First-principles data

Crystal, Space group, Functional, Result, observed
CdInAlO4, "R3m, no. 160", DFT (PBEsol), elastic stiffness constant C13 126.5 GPa; elastic stiffness constant C33 288.8 GPa; elastic stiffness constant C44 23.51 GPa; Voigt-Reuss-Hill Poisson ratio ν_VRH 0.389; vL (polycrystal) 5.869 km s⁻¹; aggregate shear-wave velocity VS 2.501 km s⁻¹, -
LiAgCl2, "R3m, no. 160", DFT (PBEsol), elastic stiffness constant C13 25.31 GPa; elastic stiffness constant C33 45.76 GPa; elastic stiffness constant C44 4.65 GPa; Voigt-Reuss-Hill Poisson ratio ν_VRH 0.424; vL (polycrystal) 3.171 km s⁻¹; aggregate shear-wave velocity VS 1.151 km s⁻¹, -
strontium digallide (SrGa2), "P6/mmm, no. 191", DFT (r2SCAN), elastic stiffness constant C13 17.88 GPa; elastic stiffness constant C33 76.20 GPa; elastic stiffness constant C44 29.48 GPa; Voigt-Reuss-Hill Poisson ratio ν_VRH 0.195; vL (polycrystal) 4.438 km s⁻¹; aggregate shear-wave velocity VS 2.732 km s⁻¹, -
SnPtS4, "P-3m1, no. 164", PBE+D3(BJ), elastic stiffness constant C13 22.86 GPa; elastic stiffness constant C33 29.82 GPa; elastic stiffness constant C44 16.71 GPa; Voigt-Reuss-Hill Poisson ratio ν_VRH 0.235, -
hcp Sc, P63/mmc, DFT (PBEsol), elastic stiffness constant C13 29.74 GPa; elastic stiffness constant C33 106.1 GPa; elastic stiffness constant C44 32.36 GPa; Voigt-Reuss-Hill Poisson ratio ν_VRH 0.250; vL (polycrystal) 5.720 km s⁻¹; aggregate shear-wave velocity VS 3.302 km s⁻¹, "C13 29.4 GPa (hcp, single crystal, 298 K), C33 107 GPa (hexagonal, single crystal, 298 K), C44 27.7 GPa (hcp, single crystal, 298 K), Poisson's ratio 0.28 (α), longitudinal speed of sound 5.57 km/s, transverse speed of sound 3.07 km/s (polycrystal, transducer transit time)"
GaAlAsSb, "R3m, no. 160", DFT (PBEsol), elastic stiffness constant C13 30.85 GPa; elastic stiffness constant C33 121.0 GPa; elastic stiffness constant C44 30.15 GPa, -
Li4SrSe2I2, P4/mmm, DFT (PBEsol), elastic stiffness constant C13 15.60 GPa; elastic stiffness constant C33 33.59 GPa; elastic stiffness constant C44 7.39 GPa; Voigt-Reuss-Hill Poisson ratio ν_VRH 0.308; vL (polycrystal) 3.305 km s⁻¹; aggregate shear-wave velocity VS 1.740 km s⁻¹, -
LiNbO3-type magnesium metasilicate, -, DFT (PBE), elastic stiffness constant C13 98.84 GPa; elastic stiffness constant C33 359.8 GPa; elastic stiffness constant C44 126.0 GPa; Voigt-Reuss-Hill Poisson ratio ν_VRH 0.235; vL (polycrystal) 10.14 km s⁻¹; aggregate shear-wave velocity VS 5.968 km s⁻¹, "MgSiO3 (orthorhombic): Poisson's ratio 0.216 (single crystal, 298 K, Hill average from single-crystal elastic constants, Brillouin scattering); MgSiO3 (perovskite, Pnma): longitudinal speed of sound 10.88 km/s (298 K), transverse speed of sound 6.58 km/s (298 K)"